Simulation summary

PtBaGe₂ (R3̄m, #166), in the BaNiGe₂ lattice
functional: optB88-vdW
DOS near EF (about ±0.2 eV): 0.413 states/eV per atom
Fermi velocity averaged over the Fermi surface: 6.257 10⁵ m/s

In₄GaAs₃Bi₂ (Imm2, #44)
functional: PBEsol
DOS near EF (about ±0.2 eV): 0.468 states/eV per atom

Cs2UO2Cl4 (C2/m), +0.75% biaxial strain in the (001) plane
functional: r²SCAN+D4
static dielectric constant κ: 6

HgLi₂SiSe₄ (C2, #5)
functional: PET-OMAD-S (machine-learned potential)
E − E(I4̄2m ordering): 0.315 meV/atom

Ga₅CoFe₄ (P4/mmm, #123), -2% isotropic strain within the (001) plane
functional: PBEsol
DOS near EF (about ±0.2 eV): 0.976 states/eV per atom
spin polarisation near the Fermi level: -67.55 %
largest on-site spin moment: 0.713 μ_B
strain energy per atom: 7.626 meV/atom
avg. in-plane stress (+ = tension): -5.026 GPa

Mg3YTe4 (Cmmm)
functional: PET-MAD-S 1.6 (machine-learned potential)
volume per atom: 28 A^3/atom

Ba2Hg2AsSbF2 (P4mm)
functional: optB88-vdW
remark: doubtful: it includes the strain energy of another functional's geometry
ΔEf: -2.0 eV atom⁻¹

NiVBaP₂ (I4̄m2, #119)
functional: SCAN
DOS near EF (about ±0.2 eV): 0.333 states/eV per atom
spin polarisation near the Fermi level: 54.30 %
largest on-site spin moment: 1.249 μ_B

Ni₃PdTi₂HfP₄ (Pm, #6), -2% isotropic strain within the (001) plane
functional: HSE06
volume per atom: 14 A^3/atom

NiCu6Zn (P4/mmm), +0.75% biaxial strain in the (001) plane
functional: r2SCAN
cell parameter a: 5.123 Å
unit-cell edge length c: 3.529 Å
crystallographic density Dx: 9.058 g/cm^3
mean nearest-neighbour distance: 2.518 Å
minimum distance from Ni to its nearest neighbors: 2.508 Å
distance from nickel to the furthest atom in its first coordination sphere: 2.562 Å

PbPd₇ (Fm3̄m, #225), 6 GPa
functional: r²SCAN+SOC
volume per atom: 15 A^3/atom

Sn₈Fe (P6̄2m, #189)
functional: HSE06
DOS near EF (about ±0.2 eV): 0.506 states/eV per atom

Li2ThBi2 (P-3m1)
functional: r2SCAN
bulk modulus: 39 GPa

Ag6CdIn (P4/mmm)
functional: WC
bulk modulus: 115 GPa

Pb2SeS (P4/mmm), -0.75% biaxial strain in the (001) plane
functional: r2SCAN
calculated smallest direct gap: 0.504 eV
measured: unstrained PbS0.5Se0.5 (alloy, Fm-3m): band gap 0.33 eV (300 K)

AuIr₅ (P4/mmm, #123)
functional: optPBE-vdW
DOS near EF (about ±0.2 eV): 1.020 states/eV per atom
Voigt–Reuss–Hill shear modulus: 127.6 GPa
Young's modulus (Voigt–Reuss–Hill average): 331.5 GPa
C11: 513.8 GPa
C12: 153.7 GPa
C13: 193.9 GPa

Al₂Mo (I4/mmm, #139)
functional: HISS
remark: without LO-TO splitting
highest Γ-point phonon frequency: 336 cm⁻¹

Ti4IrRh3As4 (P-43m), on the lattice of Hf4IrRh3As4
functional: PBEsol
bulk modulus: 111 GPa

SrPbW2O8 (I-4)
functional: HSE06
calculated electronic band gap: 4.9 eV

Sn₃VSe₈ (P2/m, #10)
functional: r²SCAN+rVV10
ΔEf: -0.5 eV atom⁻¹

CoSc₂Mg₂ (I4/mmm, #139), 8 GPa
functional: PBEsol
volumetric change: -10.04 %

SrBi2TiO6 (R3), at 12 GPa
functional: HSE06
cell parameter a: 5.799 Å
unit-cell edge length c: 13.64 Å
crystallographic density Dx: 8.146 g/cm^3
mean nearest-neighbour distance: 2.044 Å
minimum distance from Bi to its nearest neighbors: 2.189 Å
distance from bismuth to the furthest atom in its first coordination sphere: 2.417 Å

YSn2 (P6/mmm)
functional: HSE06
calculated electronic band gap: 0.0 eV

NbGdS₄ (C2/c, #15)
functional: PBEsol
volume per atom: 21 A^3/atom